DFT (r2SCAN) run on Li2ZnGe [F-43m] finished: bulk modulus = 54 GPa
PW91 run on MgAgAs-type HfNiSn, at a pressure of 4 GPa finished: volume = 18.5 Å³/atom [measured: HfNiSn (F-43m) at ambient pressure: volume 18.77 Å³/atom (diffraction)]
EAM (force field) run on Ti2CuAl [P4/mmm] finished: bulk modulus = 87 GPa
DFT (PBEsol) run on PtCu3 [Pm-3m], at a pressure of 6 GPa finished: lattice constant a = 3.633 Å, density = 13.36 g/cm³, mean distance to the nearest neighbour = 2.569 Å, shortest distance from Pt to its first shell of neighbours = 2.569 Å, longest distance from Pt to its first shell of neighbours = 2.569 Å, change in volume = -2.781 % [measured: PtCu3 (cubic, Pm-3m) at ambient pressure: a = 3.717 Å]
PET-OMAD-S (machine-learned potential) run on face-centered cubic Zr finished: elastic constant C11 = 77.03 GPa, elastic constant C12 = 82.62 GPa, elastic constant C44 = 31.80 GPa
DFT (PBEsol) run on Hf2Ge [I4/mcm], (001) in-plane biaxial strain of +1.5%, no out-of-plane cell relaxation finished: resistivity at 300 K = 26.5 μΩ cm [measured: unstrained Hf2Ge (I4/mcm): resistivity 40 μΩ cm (polycrystal, 293 K, four-probe)]
PET-OMAD-S (machine-learned potential) run on 3C-SiC, +3.6% shear, axes [001] and [110] finished: energy relative to the unstrained cell = 9.312 meV/atom, shear stress = 8.022 GPa
DFT (PBE) run on Ti2InC [P6_3/mmc], (0001) in-plane biaxial strain of +2%, no out-of-plane cell relaxation finished: density of states within about 0.2 eV of the Fermi level = 0.313 states/eV per atom
DFT (PBEsol) run on TaMo3 [P4/mmm] (remark: doubtful) finished: density of states within about 0.2 eV of the Fermi level = 0.512 states/eV per atom
DFT (PBE) run on zinc-blende CdTe (remark: doubtful) finished: mean electronic relative permittivity = 9.680, long-wavelength refractive index (mean over directions) = 3.111 [measured: electronic permittivity 7.2 (optical dielectric constant), refractive index 2.75 (zincblende, at 1400 nm, 300 K)]
DFT (PBEsol) run on rock-salt ScS [Fm-3m], +2% biaxial strain in the (111) plane finished: resistivity times mean free path, ρλ (in the basal plane) = 8.882 10⁻¹⁶ Ω m², resistivity times mean free path, ρλ (along c) = 8.768 10⁻¹⁶ Ω m², energy relative to the unstrained cell = 6.705 meV/atom, mean in-plane stress, positive in tension = 2.985 GPa
DFT (PBEsol) run on TaWMoAs3 [P3m1], constrained to the TaWMoP3 lattice finished: density of states within about 0.2 eV of the Fermi level = 0.449 states/eV per atom, Drude plasma energy (mean over directions) = 4.640 eV, Drude plasma energy (in the basal plane) = 4.307 eV, Drude plasma energy (along c) = 5.242 eV, resistivity times mean free path, ρλ (mean over directions) = 12.64 10⁻¹⁶ Ω m², resistivity times mean free path, ρλ (in the basal plane) = 13.75 10⁻¹⁶ Ω m²
DFT (PBEsol) run on GaAlP2 [R3m] finished: elastic constant C33 = 171.0 GPa, elastic constant C44 = 43.36 GPa, Poisson's ratio (Hill average) = 0.261, Vickers hardness (empirical estimate) = 7.432 GPa, longitudinal speed of sound in a polycrystal = 6.838 km/s, transverse speed of sound in a polycrystal = 3.890 km/s
DFT (PBEsol) run on TiRu2Al [P4/mmm] finished: lattice constant a = 4.237 Å, lattice constant c = 3.037 Å, density = 8.438 g/cm³, mean distance to the nearest neighbour = 2.606 Å
PET-OMat-S (machine-learned potential) run on Li3Cu [Pm-3m] finished: longitudinal speed of sound in a polycrystal = 3.601 km/s, transverse speed of sound in a polycrystal = 1.750 km/s, elastic Debye temperature = 237.1 K
r2SCAN+D4 run on wurtzite AlN [P63mc], +2.4% biaxial strain in the (0001) plane, other dimensions held finished: calculated band gap = 4.45 eV [measured: unstrained AlN (2H, P63mc): band gap 6.2 eV (300 K)]